DFT results

formula & space group & case & functional & remark & calculated smallest direct gap [eV] & observed \\
\hline
cubic SiCl$_4$ (silicon tetrachloride) & I-43m & - & r²SCAN+D3(BJ) & - & 6.563 & - \\
rhombohedral Mg$_2$Hg$_3$Zn$_2$Se$_7$ & R3m & - & hybrid DFT (HSE06) & - & 0.909 & - \\
carbon dioxide phase III & - & +1.5% (010) biaxial strain & r²SCAN+D3(BJ) & - & 7.809 & - \\
tetragonal yttrium niobate & - & under 8 GPa & GLLB-SC & - & 6.674 & YNbO4 (C2/c): optical gap 4.4 eV (at an unstated temperature, from Tauc plots of transmittance, on a single crystal) \\
C12O12Ru4S4 & I-43m & at 1.5 GPa & hybrid DFT (HSE06) & - & 3.632 & - \\
monoclinic Pb$_3$Sb$_2$O$_8$ & C2/m & -1.5% (001) biaxial strain & hybrid DFT (HSE06) & - & 3.373 & - \\
tetragonal POF & P4$_1$2$_1$2 & - & OFR2 & - & 2.372 & - \\
Mg4SiGeO8 & F-43m & +1.5% biaxial strain in the (001) plane, other dimensions held & HSE12s & - & 6.134 & - \\
FeSi-type ruthenium monosilicide & - & +0.8% uniaxial deformation along [110] & N12-SX & - & 0.928 & unstrained RuSi (P213): band gap 0.31 eV (activated resistivity) \\
cubic ZrRuFeGe & F-43m & - & B1WC & - & 1.250 & - \\
C11H17NO3 & P1 & -1.5% uniaxial strain along [001] & DD-r²SCANH & - & 7.739 & - \\
trigonal Ba$_2$SrZr$_2$HfO$_9$ & P-3m1 & - & DFT (PBEsol) & - & 3.513 & - \\
rhombohedral CsInTlBi & R3m & at the lattice parameters of CsLiTlBi & hybrid DFT (HSE06) & - & 0.386 & - \\
2H-molybdenum ditelluride & - & shear strain of +6.75% between the [1-100] and [0001] directions & LDA+SOC & - & 0.899 & MoTe2 (P63/mmc): smallest direct gap 1.06 eV (roughly, as the A exciton's energy, at an unstated temperature, by spectroscopic ellipsometry, on exfoliated multilayer flakes) \\
trigonal NaLiZnTe$_2$ & P3m1 & - & DFT (PBEsol) & - & 0.861 & - \\
monoclinic Ag$_2$CaSnO$_4$ & P2/m & - & r²SCAN+D3(BJ) & doubtful: the gap is so narrow that the bands may be crossed or inverted & 0.504 & - \\